Relaxed structures from a DFT study of Cr on Ga's site in Ga2O3 (R-3c); neutral

They can include metastable forms, forms that only their symmetry keeps from distorting, and reference structures, such as a clean host or a free molecule. Many lattices were held, and may come from another functional.

A supercell with the defect (1 Cr, 31 Ga and 48 O atoms, net moment 3 μB), relaxed in r2SCAN:
80
Lattice="-4.9964 -8.6539 0 -9.9927 0 0 -4.9964 -2.8846 -8.9768" pbc="T T T"
Ga -14.989 -8.653 -8.684
Ga -9.99 -8.661 -8.676
Ga -12.498 -4.325 -8.676
Ga -7.489 -4.321 -8.676
O -14.009 -10.096 -7.856
O -9.008 -10.101 -7.86
O -16.727 -8.778 -7.856
O -11.733 -8.779 -7.855
O -14.23 -7.082 -7.856
O -9.237 -7.08 -7.854
O -11.508 -5.768 -7.855
O -6.513 -5.77 -7.856
O -14.235 -4.456 -7.858
O -9.233 -4.455 -7.853
O -11.732 -2.753 -7.855
O -6.734 -2.748 -7.859
Ga -12.49 -7.211 -7.028
Ga -7.495 -7.21 -7.028
Ga -9.993 -2.885 -7.028
Cr -4.996 -2.886 -6.937
Ga -17.486 -10.093 -6.449
Ga -12.494 -10.097 -6.449
Ga -14.986 -5.773 -6.448
Ga -9.992 -5.769 -6.439
O -15.748 -10.228 -5.612
O -10.751 -10.225 -5.611
O -13.249 -8.527 -5.611
O -8.253 -8.527 -5.612
O -15.971 -7.21 -5.61
O -10.975 -7.211 -5.609
O -13.248 -5.901 -5.612
O -8.251 -5.901 -5.61
O -10.752 -4.199 -5.611
O -5.756 -4.199 -5.612
O -13.472 -2.885 -5.61
O -8.476 -2.884 -5.611
Ga -14.989 -8.654 -4.784
Ga -9.99 -8.649 -4.781
Ga -12.488 -4.333 -4.78
Ga -7.501 -4.327 -4.78
Ga -12.491 -7.214 -4.194
Ga -7.492 -7.21 -4.194
Ga -9.994 -2.882 -4.194
Ga -4.996 -2.884 -4.162
O -11.505 -8.657 -3.37
O -6.511 -8.653 -3.368
O -14.229 -7.34 -3.366
O -9.233 -7.339 -3.367
O -11.734 -5.638 -3.366
O -6.736 -5.634 -3.369
O -9.01 -4.326 -3.367
O -4.014 -4.329 -3.367
O -11.735 -3.014 -3.369
O -6.738 -3.012 -3.366
O -9.237 -1.311 -3.366
O -4.236 -1.31 -3.367
Ga -9.993 -5.769 -2.54
Ga -4.997 -5.772 -2.536
Ga -7.497 -1.441 -2.536
Ga -2.495 -1.441 -2.536
Ga -14.989 -8.654 -1.945
Ga -9.995 -8.653 -1.945
Ga -12.488 -4.326 -1.944
Ga -7.495 -4.33 -1.944
O -13.246 -8.787 -1.127
O -8.253 -8.786 -1.125
O -10.755 -7.082 -1.123
O -5.755 -7.081 -1.127
O -13.473 -5.768 -1.123
O -8.477 -5.774 -1.122
O -10.746 -4.456 -1.123
O -5.753 -4.459 -1.123
O -8.252 -2.758 -1.125
O -3.257 -2.757 -1.123
O -10.978 -1.443 -1.125
O -5.979 -1.443 -1.122
Ga -12.497 -7.213 -0.294
Ga -7.491 -7.217 -0.294
Ga -9.991 -2.879 -0.294
Ga -4.996 -2.885 -0.294

A supercell with the defect (1 Cr, 63 Ga and 96 O atoms, net moment 3 μB), relaxed in r2SCAN:
160
Lattice="9.9927 -5.7693 -4.4884 0 11.5386 -4.4884 9.9927 5.7693 4.4884" pbc="T T T"
O 8.255 5.904 -7.859
Cr 9.993 5.769 -6.936
Ga 9.995 2.881 -6.449
Ga 7.491 7.211 -6.449
Ga 12.493 7.215 -6.449
O 9.234 -1.573 -5.61
O 9.011 1.443 -5.611
O 6.737 2.755 -5.61
O 11.732 2.756 -5.611
O 9.234 4.456 -5.61
O 6.514 5.77 -5.611
O 11.51 5.769 -5.61
O 4.239 7.082 -5.61
O 9.235 7.083 -5.61
O 14.23 7.082 -5.611
O 6.737 8.782 -5.611
O 11.733 8.782 -5.611
Ga 9.992 -0.002 -4.785
Ga 7.489 4.327 -4.781
Ga 12.494 4.322 -4.781
Ga 4.995 8.656 -4.785
Ga 9.996 8.659 -4.781
Ga 14.991 8.654 -4.785
Ga 9.995 -2.892 -4.188
Ga 7.495 1.443 -4.194
Ga 12.49 1.441 -4.194
Ga 4.996 5.771 -4.194
Ga 9.993 5.769 -4.162
Ga 14.988 5.77 -4.194
Ga 2.491 10.099 -4.188
Ga 7.494 10.095 -4.194
Ga 12.493 10.096 -4.194
Ga 17.493 10.102 -4.188
O 10.978 -4.332 -3.37
O 8.251 -3.012 -3.366
O 5.754 -1.312 -3.367
O 10.75 -1.313 -3.366
O 8.477 0.001 -3.366
O 13.474 0 -3.367
O 5.755 1.313 -3.366
O 10.751 1.312 -3.366
O 3.257 3.015 -3.368
O 8.253 3.017 -3.369
O 13.248 3.014 -3.366
O 5.979 4.328 -3.366
O 10.975 4.324 -3.366
O 15.971 4.327 -3.366
O 3.257 5.64 -3.367
O 8.25 5.641 -3.366
O 13.246 5.639 -3.369
O 0.76 7.339 -3.367
O 5.754 7.342 -3.366
O 10.753 7.342 -3.366
O 15.746 7.341 -3.366
O 3.481 8.655 -3.366
O 8.479 8.652 -3.369
O 13.474 8.654 -3.366
O 18.468 8.652 -3.366
O 0.753 9.967 -3.371
O 5.755 9.966 -3.366
O 10.752 9.966 -3.366
O 15.748 9.966 -3.366
O 3.259 11.668 -3.366
O 8.253 11.668 -3.366
O 13.249 11.668 -3.367
Ga 7.493 -1.441 -2.54
Ga 12.49 -1.441 -2.54
Ga 4.996 2.884 -2.539
Ga 9.992 2.881 -2.537
Ga 14.99 2.884 -2.539
Ga 2.5 7.212 -2.54
Ga 7.492 7.214 -2.537
Ga 12.495 7.212 -2.537
Ga 17.487 7.21 -2.54
Ga 4.998 11.539 -2.54
Ga 9.993 11.539 -2.539
Ga 14.988 11.537 -2.54
Ga 9.993 -0.001 -1.95
Ga 4.996 8.654 -1.95
Ga 14.99 8.654 -1.95
Ga 4.995 0.001 -1.947
Ga 14.989 0 -1.949
Ga 2.498 4.327 -1.949
Ga 7.493 4.326 -1.945
Ga 12.492 4.326 -1.946
Ga 17.488 4.326 -1.947
Ga 9.993 8.655 -1.946
Ga 7.495 12.982 -1.947
Ga 12.491 12.981 -1.949
O 4.013 -1.442 -1.122
O 9.01 -1.442 -1.122
O 14.006 -1.442 -1.122
O 6.736 -0.13 -1.122
O 11.733 -0.13 -1.122
O 16.728 -0.13 -1.125
O 4.236 1.573 -1.122
O 9.234 1.572 -1.123
O 14.23 1.572 -1.124
O 1.516 2.886 -1.125
O 6.512 2.883 -1.123
O 11.508 2.884 -1.122
O 16.505 2.882 -1.122
O 4.239 4.198 -1.124
O 9.235 4.198 -1.123
O 14.232 4.198 -1.123
O 1.74 5.9 -1.122
O 6.737 5.9 -1.122
O 11.732 5.899 -1.123
O 16.73 5.899 -1.122
O 4.013 7.212 -1.122
O 9.011 7.211 -1.123
O 14.007 7.211 -1.123
O 6.737 8.525 -1.123
O 11.733 8.524 -1.122
O 4.238 10.226 -1.122
O 9.234 10.227 -1.123
O 14.232 10.226 -1.122
O 6.512 11.539 -1.122
O 11.509 11.538 -1.124
O 9.236 12.853 -1.122
O 6.737 14.553 -1.122
O 11.734 14.552 -1.125
Ga 2.492 1.441 -0.295
Ga 7.494 1.441 -0.294
Ga 12.491 1.442 -0.295
Ga 17.491 1.438 -0.295
Ga 4.996 5.769 -0.295
Ga 9.993 5.769 -0.29
Ga 14.99 5.77 -0.294
Ga 7.494 10.097 -0.294
Ga 12.491 10.096 -0.295
Ga 9.995 14.429 -0.295
Ga 4.996 2.884 0.294
Ga 9.993 2.885 0.297
Ga 14.99 2.885 0.294
Ga 7.495 7.212 0.297
Ga 12.491 7.212 0.297
Ga 9.993 11.539 0.294
O 5.98 1.443 1.122
O 10.975 1.442 1.121
O 15.968 1.442 1.121
O 3.258 2.758 1.121
O 8.252 2.755 1.121
O 13.249 2.755 1.121
O 5.754 4.457 1.121
O 10.751 4.457 1.122
O 8.477 5.769 1.122
O 13.474 5.769 1.121
O 5.754 7.082 1.121
O 10.751 7.082 1.122
O 8.252 8.784 1.121
O 10.975 10.096 1.121
O 8.252 11.408 1.122
Ga 7.494 4.327 1.951
Ga 12.491 4.327 1.951
Ga 9.993 8.654 1.951
Ga 9.993 5.769 2.546
O 9.007 4.326 3.363
O 11.735 5.638 3.363
O 9.235 7.344 3.363

A supercell with the defect (1 Cr, 31 Ga and 48 O atoms, net moment 3 μB), relaxed in HSE06:
80
Lattice="-4.9859 -8.6358 0 -9.9717 0 0 -4.9859 -2.8786 -8.9693" pbc="T T T"
Ga -14.958 -8.635 -8.673
Ga -9.969 -8.643 -8.663
Ga -12.472 -4.316 -8.664
Ga -7.473 -4.311 -8.664
O -8.991 -10.08 -7.854
O -14.204 -4.445 -7.853
O -6.719 -2.744 -7.853
O -13.982 -10.075 -7.85
O -16.691 -8.757 -7.849
O -11.707 -8.759 -7.849
O -14.199 -7.07 -7.85
O -9.216 -7.067 -7.847
O -11.486 -5.756 -7.849
O -6.502 -5.758 -7.849
O -9.212 -4.444 -7.847
O -11.706 -2.75 -7.849
Ga -12.463 -7.196 -7.027
Ga -7.48 -7.195 -7.027
Ga -9.972 -2.88 -7.027
Cr -4.985 -2.879 -6.927
Ga -17.449 -10.07 -6.44
Ga -12.47 -10.076 -6.44
Ga -14.954 -5.762 -6.44
Ga -9.972 -5.757 -6.429
O -15.716 -10.205 -5.607
O -10.728 -10.203 -5.609
O -13.222 -8.512 -5.607
O -8.237 -8.511 -5.607
O -15.935 -7.195 -5.606
O -10.95 -7.197 -5.605
O -13.222 -5.886 -5.607
O -8.235 -5.886 -5.606
O -10.731 -4.193 -5.606
O -5.745 -4.191 -5.61
O -13.443 -2.88 -5.609
O -8.456 -2.879 -5.606
Ga -14.958 -8.636 -4.784
Ga -9.969 -8.631 -4.781
Ga -12.462 -4.324 -4.781
Ga -7.484 -4.318 -4.781
Ga -12.465 -7.199 -4.186
Ga -7.476 -7.195 -4.186
Ga -9.973 -2.876 -4.186
Ga -4.985 -2.878 -4.149
O -11.483 -8.639 -3.368
O -6.5 -8.634 -3.365
O -14.198 -7.323 -3.364
O -9.213 -7.322 -3.364
O -11.708 -5.629 -3.364
O -6.721 -5.624 -3.367
O -8.994 -4.317 -3.365
O -4.008 -4.32 -3.365
O -11.71 -3.005 -3.367
O -6.722 -3.003 -3.364
O -9.216 -1.31 -3.364
O -4.226 -1.31 -3.364
Ga -9.972 -5.757 -2.542
Ga -4.986 -5.76 -2.537
Ga -7.482 -1.438 -2.537
Ga -2.49 -1.438 -2.537
Ga -14.957 -8.636 -1.939
Ga -9.974 -8.634 -1.938
Ga -12.462 -4.317 -1.938
Ga -7.479 -4.321 -1.938
O -13.219 -8.767 -1.126
O -8.238 -8.765 -1.124
O -10.735 -7.069 -1.122
O -5.743 -7.068 -1.127
O -13.442 -5.756 -1.123
O -8.456 -5.762 -1.122
O -10.725 -4.444 -1.122
O -5.742 -4.447 -1.122
O -8.236 -2.754 -1.124
O -3.252 -2.753 -1.122
O -10.953 -1.44 -1.125
O -5.964 -1.44 -1.121
Ga -12.472 -7.198 -0.297
Ga -7.474 -7.203 -0.297
Ga -9.969 -2.872 -0.298
Ga -4.986 -2.879 -0.298

A supercell with the defect (1 Cr, 31 Ga and 48 O atoms, net moment 3 μB), relaxed in PBEsol:
80
Lattice="-5.0039 -8.667 0 -10.0078 0 0 -5.0039 -2.889 -8.9679" pbc="T T T"
Ga -15.012 -8.666 -8.668
Ga -10.005 -8.677 -8.656
Ga -12.52 -4.331 -8.657
Ga -7.498 -4.324 -8.656
O -14.027 -10.112 -7.85
O -9.026 -10.126 -7.848
O -16.755 -8.793 -7.849
O -11.752 -8.793 -7.848
O -14.253 -7.089 -7.85
O -9.253 -7.09 -7.845
O -11.524 -5.776 -7.848
O -6.521 -5.78 -7.849
O -14.262 -4.454 -7.846
O -9.246 -4.463 -7.845
O -11.751 -2.755 -7.847
O -6.734 -2.751 -7.847
Ga -12.509 -7.221 -7.03
Ga -7.507 -7.221 -7.03
Ga -10.008 -2.89 -7.03
Cr -5.003 -2.89 -6.928
Ga -17.514 -10.109 -6.435
Ga -12.511 -10.113 -6.435
Ga -15.009 -5.779 -6.435
Ga -10.008 -5.778 -6.424
O -15.771 -10.246 -5.608
O -10.762 -10.245 -5.61
O -13.268 -8.539 -5.607
O -8.265 -8.539 -5.607
O -15.997 -7.221 -5.605
O -10.994 -7.222 -5.603
O -13.268 -5.912 -5.607
O -8.262 -5.912 -5.605
O -10.768 -4.204 -5.606
O -5.763 -4.199 -5.611
O -13.499 -2.891 -5.609
O -8.491 -2.888 -5.605
Ga -15.012 -8.668 -4.788
Ga -10.004 -8.663 -4.785
Ga -12.508 -4.34 -4.784
Ga -7.512 -4.333 -4.785
Ga -12.51 -7.225 -4.181
Ga -7.503 -7.221 -4.181
Ga -10.01 -2.886 -4.182
Ga -5.004 -2.888 -4.15
O -11.52 -8.671 -3.369
O -6.519 -8.666 -3.365
O -14.252 -7.352 -3.363
O -9.247 -7.352 -3.363
O -11.754 -5.645 -3.362
O -6.748 -5.639 -3.368
O -9.022 -4.332 -3.364
O -4.018 -4.336 -3.366
O -11.755 -3.02 -3.367
O -6.749 -3.017 -3.364
O -9.252 -1.31 -3.363
O -4.243 -1.31 -3.364
Ga -10.008 -5.778 -2.546
Ga -5.005 -5.781 -2.54
Ga -7.508 -1.443 -2.541
Ga -2.499 -1.444 -2.541
Ga -15.011 -8.667 -1.933
Ga -10.009 -8.666 -1.934
Ga -12.508 -4.333 -1.934
Ga -7.506 -4.336 -1.934
O -13.264 -8.803 -1.126
O -8.264 -8.801 -1.122
O -10.771 -7.092 -1.123
O -5.763 -7.09 -1.127
O -13.496 -5.778 -1.12
O -8.491 -5.782 -1.121
O -10.761 -4.465 -1.123
O -5.76 -4.468 -1.122
O -8.265 -2.76 -1.123
O -3.261 -2.76 -1.122
O -10.997 -1.445 -1.124
O -5.99 -1.445 -1.12
Ga -12.516 -7.225 -0.301
Ga -7.501 -7.227 -0.301
Ga -10.007 -2.883 -0.302
Ga -5.004 -2.89 -0.302
